GGA-PBEsol run on orthorhombic Pb2SnZr3O9 in Cmmm finished: cell volume per atom = 14.2 Å³/atom
r²SCAN run on CsFeF6 in R-3 finished: calculated band gap = 2.27 eV
r²SCAN run on trigonal HfMn3Ga8 in P3m1, at p = 6 GPa (remark: doubtful: two programs disagree under PBEsol) finished: cell parameter a = 5.099 angstrom, longest center-to-vertex distance in the Mn coordination polyhedron = 3.157 angstrom
r2SCAN+rVV10 run on monoclinic Mo3ReSe4Te4 in Pm, under uniaxial strain of -0.5% in the [010] direction finished: longest center-to-vertex distance in the Te coordination polyhedron = 2.764 angstrom, mean strain normal to the load axis = 0.137 %
GGA-PBEsol run on BaRh2Bi2 in I4/mmm finished: cell volume per atom = 25.4 Å³/atom
DFT-LDA run on cubic Ta2MoOs in Fm-3m finished: near-Fermi-level density of states (DOS, window half-width ≈ 0.2 eV) = 0.281 states/eV per atom, ⟨vF⟩ = 4.949 10⁵ m/s
r²SCAN run on rhombohedral B2AsSb in R3m finished: C33 = 294.9 GPa, C44 = 97.97 GPa, Poisson's ratio (Hill) = 0.152, Vickers hardness predicted by an empirical model = 16.16 GPa, vL (polycrystal) = 6.766 km/s, vt (polycrystal) = 4.332 km/s
r²SCAN run on tetragonal HfZr4C4P in I4/mmm finished: ΔHf = -1.05 eV atom⁻¹
rVV10 run on monoclinic C4OS5 in Pc, at p = 4 GPa finished: effective mass of electrons = 1.58 m₀
r²SCAN run on tetragonal MgCd2HgS4 in I-42m, +1.6% uniaxial deformation along [100], cell otherwise fixed finished: strong-absorption edge at α = 10 × 10⁴ cm⁻¹ = 2.916 eV, reflectance at 589 nm = 19.82 %, refractive index at 589 nm = 2.579, k at 589 nm = 0.241, refractive index at 193 nm = 2.395, k at 193 nm = 1.419
PBE0 run on Zn3SeTe2 in C222, +0.75% biaxial strain in the (001) plane finished: calculated band gap = 1.68 eV
HSE run on orthorhombic ScAgTiSe4 in Imma, lattice fixed to that of ScAgZrSe4 finished: calculated band gap = 0.65 eV
HSE run on wurtzite ZnSe, under uniaxial strain of -1.5% in the [1-100] direction finished: cell volume per atom = 23.0 Å³/atom; vs experiment: unstrained ZnSe (P63mc): volume 22.39 Å³/atom (diffraction)
SevenNet-0 (machine-learned potential) run on Rb4KH5 in R-3m finished: ΔHf = -0.20 eV atom⁻¹
GGA-PBEsol run on tetragonal W2RuPt in P4/mmm finished: cell volume per atom = 14.8 Å³/atom
r²SCAN run on monoclinic Sn2BiSbSe2S3 in Cm finished: ΔHf = -0.34 eV atom⁻¹
SevenNet-0 (machine-learned potential) run on rhombohedral Mn2CrSiS6 in R3 finished: VRH shear modulus G = 29.84 GPa, Young's modulus E in the Hill approximation = 78.47 GPa, C11 = 103.8 GPa, C12 = 54.40 GPa, C13 = 50.65 GPa, C33 = 116.6 GPa
GGA-PBEsol run on thortveitite-type In2Si2O7, under uniaxial strain of -1.6% in the [001] direction (remark: doubtful) finished: reciprocal of the direction-averaged inverse hole effective mass = 1.956 m₀
r²SCAN run on trigonal HfSn2PtS8 in P3m1 finished: strong-absorption edge at α = 10 × 10⁴ cm⁻¹ = 2.030 eV, reflectance at 589 nm = 34.25 %, refractive index at 589 nm = 3.716, k at 589 nm = 0.606, refractive index at 193 nm = 2.408, k at 193 nm = 1.698
GW (G0W0@HSE06) run on trigonal SrGaSiH in P3m1 finished: calculated band gap = 1.13 eV
HSE run on monoclinic TaNb2Ni2Al7 in Cm finished: calculated band gap = 0.00 eV
MVS run on tetragonal PdCuAu6 in I4/mmm finished: near-Fermi-level density of states (DOS, window half-width ≈ 0.2 eV) = 0.298 states/eV per atom
GGA-PBEsol run on cubic Pu4As3P in Pm-3m finished: cell volume per atom = 23.4 Å³/atom
evGW0@r2SCAN run on Rb2CaMgSb2 in P-4m2, +1% uniaxial strain along [001] finished: calculated smallest direct gap = 2.239 eV